r2SCAN meta-GGA gives tetragonal ZnAl₄As₄Te (I4̄, No. 82) an optical dielectric constant calculated with r2SCAN of 8.54. r²SCANh predicts that TlZn6Be6AuS14 (R3) has a V/N of 17.9 A^3/atom. HSE06+D3 gives tetragonal cesium copper telluride (CsCuTe) (P4/nmm, No. 129) a computed bandgap of 1.11 eV. r²SCAN+rVV10 predicts that tetragonal cadmium platinum sulfide (CdPt₄S₅) (I4̄m2, No. 119) has an incompressibility of 123 GPa. In experiments on MoSeS (Janus 1H monolayer, P3m1), the optical gap is 1.75 eV (monolayer, 77 K, photoluminescence). DD-r²SCANH with spin-orbit coupling gives trigonal MoSeS (P3̄m1, No. 164) a computed bandgap of 1.21 eV. DFT (PBEsol) gives Al5GeP4 (I-4m2) an E_form of -0.40 eV atom⁻¹. HSE06 hybrid DFT gives monoclinic ZnAl₃GeN₅ (P2₁, No. 4) a V/N of 10.8 A^3/atom. r2SCAN meta-GGA gives hexagonal scandium zirconium nitride (Sc₂ZrN₃) (P6₃/mmc, No. 194) an incompressibility of 228 GPa. r2SCAN meta-GGA predicts that tetragonal iridium aluminum silicide (Ir₁₉Al₁₄Si₂₈) (I4/mmm, No. 139) has a computed bandgap of 0.00 eV. DFT-LDA gives rhombohedral zirconium tantalum carbide (ZrTaC₂) (R3̄m, No. 166) a calculated density of 10.66 g/cm³, a decomposition energy (negative if stable) of -18 meV/atom and a total DOS at the Fermi energy of 0.28 per eV per atom. r2SCAN meta-GGA predicts that the (110) face of tetragonal Ta₄MoFe intermetallic (P4/mmm, No. 123) has a surface formation energy of 2.79 J m⁻². the study of a defect (r²SCAN+rVV10, along one configuration coordinate) gives Sb on Te's site in Cu2InGaTe2Se2 (C2) a RT width of the acceptor PL band of 0.14 eV. r²SCAN+rVV10 predicts that Ti3(BO3)4 (R-3) has a net spin moment of 0.00 μ_B/atom. r2SCAN meta-GGA gives Zr2GeSiSe2 (P21/m) a net spin moment of 0.00 μ_B/atom. r²SCAN+rVV10 predicts that the neutral Se vacancy (V_Se) in trigonal LuCdAsSe (P3m1, No. 156) (Se-rich) has a ΔEf of 3.82 eV. r²SCAN+rVV10 gives Mg2SnSe4 (Pnma) a calculated density of 4.60 g/cm³, a decomposition energy (negative if stable) of 10 meV/atom and an E_coh of 3.57 eV atom⁻¹. the study of adsorption in HSE06 (starting from r²SCAN's structures) predicts that the (001) face of monoclinic barium tungsten oxide (Ba₄WO₇) (P2₁, No. 4) (remark: at this coverage) has an adsorption energy E_ads of H at the HSE06 level of 0.22 eV. PBEsol ΔSCF, scaled to measurement predicts that K2NiF4-type Ca₂SiO₄ has an est. first 4f-to-5d transition energy of Ce(III) in absorption of 3.45 eV. BEEF-vdW, on RPBE's structures predicts that the (0001) face of hexagonal indium hafnium nitride (In₃Hf₆N₄) (P6̄m2, No. 187) (slab: large) has an adsorption energy ΔE_H calculated with the BEEF-vdW functional of 0.27 eV. r2SCAN meta-GGA predicts that trigonal magnesium zinc tantalum oxide (Mg₅Zn₃Ta₄O₁₈) (P3, No. 143) has a V/N of 10.8 A^3/atom. r2SCAN meta-GGA predicts that tetragonal Sc₂Rh₃Bi₂ intermetallic (I4/mmm, No. 139) has a V/N of 20.1 A^3/atom. r2SCAN meta-GGA predicts that Y4CuAu3Si4 (P63/mmc) has a V/N of 20.2 A^3/atom. r2SCAN meta-GGA predicts that hexagonal tantalum vanadium beryllium silicide (Ta₃V₂BeSi₃) (P6₃/mcm, No. 193) has a net spin moment of 0.00 μ_B/atom. r2SCAN meta-GGA gives the (110) face of tetragonal magnesium rhodium copper antimonide (Mg₂RhCuSb₂) (I4̄2d, No. 122) (remark: on (110), nearest to Rh) a dissociative adsorption barrier of gas-phase H₂ (r2SCAN) of 0.04 eV. r²SCAN+rVV10 gives monoclinic MgBi₂ intermetallic (C2/m, No. 12) a V/N of 28.6 A^3/atom. r2SCAN meta-GGA predicts that Hf4SbN4Te (P-3m1) has an E_form of -1.55 eV atom⁻¹. RPBE predicts that the (111) surface of ThOs2B2 (Fddd) (remark: on (111), nearest to B and Th) has a RPBE energy barrier for dissociative chemisorption of N₂(g) of 0.69 eV. HSE06 hybrid DFT predicts that monoclinic AcBO₃ (P2₁/m, No. 11) has a computed bandgap of 6.10 eV. r2SCAN meta-GGA gives orthorhombic MnFe₂Al₃ intermetallic (Pmmm, No. 47) an E_form of -0.25 eV atom⁻¹. rev-vdW-DF2 predicts that monoclinic Pt₄Br₇F₉ (P2, No. 3) has a V/N of 19.6 A^3/atom. r2SCAN meta-GGA gives tetragonal Y₂BeB₂O₇ (P4̄2₁m, No. 113) a calculated density of 4.59 g/cm³, a decomposition energy (negative if stable) of 14 meV/atom and an E_coh of 6.99 eV atom⁻¹. r²SCANh predicts that MgGa2O4 (P4122) has a net spin moment of 0.00 μ_B/atom.